Calculations on Cr4TiSe8 (P-3m1, #164) with DFT-LDA yield a density of states within about 0.4 eV of the Fermi level of 0.577 states/eV per atom, a spin polarisation near the Fermi level of 33.74 % and a largest spin moment on one atom of 2.579 μB.
Calculations on Ni3In2Bi (P6/mmm, #191) (P6/mmm-ordered, unlike-pair fraction 33%) with OFR2 (remark: doubtful: a label or description may not fit the structure that was computed) yield a density of states within about 0.4 eV of the Fermi level of 0.506 states/eV per atom.
Calculations on AgCu2GaTe4 (Fmm2, #42) with HSE yield a density of states within about 0.4 eV of the Fermi level of 0.482 states/eV per atom.
Calculations on GeSeS (P4/mbm) with LAK yield a density of states within about 0.4 eV of the Fermi level of 0.055 states/eV per atom.
With r²SCAN, we obtain for HfTi2Si3 (P-1, #2) a density of states within about 0.4 eV of the Fermi level of 0.398 states/eV per atom and an energy relative to the C2 order of -1.647 meV/atom.
When MgV2O4 (Fd-3m) is measured, the ordered moment is 0.47 μB (for V, the component along c, at a low temperature, by neutron diffraction, on a single crystal). With LDA+SOC, we obtain for spinel MgV2O4 (Fd-3m) (remark: not the ground state) a density of states within about 0.4 eV of the Fermi level of 0.705 states/eV per atom, a largest spin moment on one atom of 1.412 μB and a largest orbital moment on one atom, in size of 0.034 μB.
Calculations on WCo12 (Im-3, #204) with r²SCAN yield a density of states within about 0.4 eV of the Fermi level of 0.982 states/eV per atom, a spin polarisation near the Fermi level of -70.03 % and a largest spin moment on one atom of 1.797 μB.
When Na2Fe2OSe2 (I4/mmm) is measured, the ordered moment is 3 μB (powder, for Fe, 57Fe Mössbauer hyperfine field extrapolated to 0 K). Calculations on Na2Fe2OSe2 (I4/mmm, #139) (up-up-down-down antiferromagnetic order) with BLYP yield a density of states within about 0.4 eV of the Fermi level of 0.477 states/eV per atom, a largest spin moment on one atom of 3.449 μB and an energy relative to the parallel start of -4.199 meV per Fe atom.
With LDA (VWN), we obtain for Ta7Cu6 (R-3m, #166) a density of states within about 0.4 eV of the Fermi level of 0.782 states/eV per atom.
With DFT-LDA, we obtain for Mg4Ag2Au4InHg (P2/m, #10) a density of states within about 0.4 eV of the Fermi level of 0.250 states/eV per atom.
Calculations on PdNi3Ge2 (P3m1, #156) with optPBE-vdW yield a density of states within about 0.4 eV of the Fermi level of 0.526 states/eV per atom.
Calculations on Ba3Sc2Cr2As2O5 (I4/mmm, #139) (ε_biax = -1% in the (100) plane) with r²SCAN yield a density of states within about 0.4 eV of the Fermi level of 0.265 states/eV per atom, a largest spin moment on one atom of 3.434 μB, an energy relative to the unstrained cell of 1.418 meV/atom and a mean in-plane stress, positive in tension of -1.150 GPa.
Calculations on HfZr3Mo2Si4 (Amm2, #38) with GGA-PBEsol yield a density of states within about 0.4 eV of the Fermi level of 0.398 states/eV per atom.
When Y2Ru2O7 (Fd-3m) is measured, the ordered moment is 1.36 μB (cubic pyrochlore, for Ru, neutron powder diffraction). Calculations on Y2Ru2O7 (Fd-3m) with GGA-PBEsol yield a density of states within about 0.4 eV of the Fermi level of 0.698 states/eV per atom, a spin polarisation near the Fermi level of -13.61 % and a largest spin moment on one atom of 0.216 μB.
Experiment gives Fe2PO5 (Pnma) an ordered moment of 4.22 μB (for Fe, the larger of two iron sites, at 12.1 K). With GGA-PBEsol, we obtain for β-Fe2PO5 (I41/amd, #141) (remark: not the ground state) a density of states within about 0.4 eV of the Fermi level of 0.557 states/eV per atom, a spin polarisation near the Fermi level of -81.03 % and a largest spin moment on one atom of 3.867 μB.
Calculations on ordered Hf0.5Zr0.5Cr2 (P-3m1, #164) with r²SCAN yield a density of states within about 0.4 eV of the Fermi level of 0.805 states/eV per atom.
With GGA-PBEsol, we obtain for Ca2Ni6Cu3Ag (Imm2, #44) (+1.5% strain along [001], no Poisson relaxation) a density of states within about 0.4 eV of the Fermi level of 1.025 states/eV per atom, an energy relative to the unstrained cell of 1.791 meV/atom and a uniaxial stress, positive in tension of 2.753 GPa.
With vdW-DF-cx, we obtain for Hf2NiCu3AlGa (P3m1, #156) a density of states within about 0.4 eV of the Fermi level of 0.441 states/eV per atom.
With r²SCAN, we obtain for Nb2VN3 (Cm) (+2.4% uniaxial strain along [100]) a density of states within about 0.4 eV of the Fermi level of 0.260 states/eV per atom, an energy relative to the unstrained cell of 9.293 meV/atom and a uniaxial stress, positive in tension of 12.50 GPa.
With DFT-LDA, we obtain for Zr3S2Se2Te2 (P-3m1, #164) (P-3m1-ordered, unlike-pair fraction 0%) a density of states within about 0.4 eV of the Fermi level of 0.295 states/eV per atom.
Calculations on Mg2HgSe3 (C2/m, #12) with r²SCAN yield a density of states within about 0.4 eV of the Fermi level of 0.198 states/eV per atom.
With r²SCAN, we obtain for Zr12AlSi5C6 (P-62m, #189) (lattice parameters set to Nb12AlSi5C6 values) a density of states within about 0.4 eV of the Fermi level of 0.311 states/eV per atom.
With r²SCAN+D3(BJ), we obtain for TiNb3S4Se4 (P3m1, #156) (remark: doubtful: two programs disagree under rVV10) a density of states within about 0.4 eV of the Fermi level of 0.369 states/eV per atom and a largest spin moment on one atom of 0.532 μB.
With HSE, we obtain for Ba4Pd4Li3CuZn4 (R3m, #160) a density of states within about 0.4 eV of the Fermi level of 0.442 states/eV per atom.